Calculated properties

1. GaV (space group Cmmm): r2SCAN D<sub>calc</sub> 7.294 g/cm^3, average nearest-neighbour interatomic distance 2.632 angstrom, cell parameter a 3.722 angstrom, b 3.723 angstrom, c-axis length 3.965 angstrom, average distance from the Ga site to its 12 nearest neighbors 2.690 angstrom
2. γ′-Ni3Al (space group Pm-3m): optB86b-vdW+SOC total magnetic moment per atom 0.17 μB/atom; vs measured: saturation moment per atom = 0.0575 μB (L12)
3. GaAuTi (space group F-43m): PBEsol (remark: doubtful) ε<sub>s</sub> 27.9
4. N<sub>2</sub>S<sub>3</sub>O (space group Cc), at 8 GPa: PBEsol+D3 atomic volume 13.2 Å³ per atom
5. ordered RbAuSe<sub>0.5</sub>Te<sub>0.25</sub>S<sub>0.25</sub> (space group Imm2): PET-OMat-S (machine-learned potential) highest zone-center phonon frequency of the computed cell 321.6 cm^-1, mixing energy relative to Rb<sub>2</sub>Au<sub>2</sub>SeTe and Rb<sub>2</sub>Au<sub>2</sub>SeS in the Amm2 structure 1.321 meV per atom
6. KCdClBr2 (space group P21/m): r2SCAN atomic volume 30.9 Å³ per atom
7. Ag2CdSnSTe3 (space group Cm): PBEsol Hill-averaged shear modulus G<sub>H</sub> 13.87 GPa, VRH Young's modulus 37.86 GPa, Poisson's ratio ν<sub>H</sub> in the Hill approximation 0.365, longitudinal wave speed c<sub>L</sub> in a polycrystal 3.322 km s⁻¹, isotropic aggregate V<sub>S</sub> 1.531 km s⁻¹, elastic-constant Debye temperature T<sub>D</sub> 164.9 K
8. Lu<sub>2</sub>SrS<sub>2</sub>H<sub>4</sub> (space group I4/mmm): r2SCAN average electron effective mass 0.71 m_e
9. LaZn3In (space group I4mm): r2SCAN electronic DOS in a window of about ±0.2 eV centered on the Fermi energy 0.391 states/eV per atom, Hill-averaged shear modulus G<sub>H</sub> 32.66 GPa, VRH Young's modulus 84.93 GPa, elastic stiffness constant C<sub>11</sub> 131.8 GPa, elastic stiffness constant C<sub>12</sub> 26.89 GPa, elastic stiffness constant C<sub>13</sub> 55.98 GPa
10. L12 SnPt<sub>3</sub>, +0.5% biaxial strain in the (111) plane: rMS-RPBEl atomic volume 16.1 Å³ per atom; vs measured: unstrained SnPt3 (Pm-3m): volume = 16.00 Å³/atom (diffraction)
11. orthorhombic SiS<sub>2</sub> (space group Ibam), -3% uniaxial strain along [100]: r2SCAN+D3(BJ) calculated bandgap energy 3.08 eV
12. ordered Sr<sub>0.5</sub>Ca<sub>0.5</sub> (space group R-3m): PBEsol electronic DOS in a window of about ±0.2 eV centered on the Fermi energy 1.317 states/eV per atom, mean Fermi speed 2.762 10⁵ m/s, free-carrier plasma energy averaged over all directions 2.349 eV, in-plane Drude plasma frequency 2.358 eV, c-axis Drude plasma frequency 2.331 eV, product of resistivity and electron mean free path, averaged over directions 19.92 10⁻¹⁶ Ω m²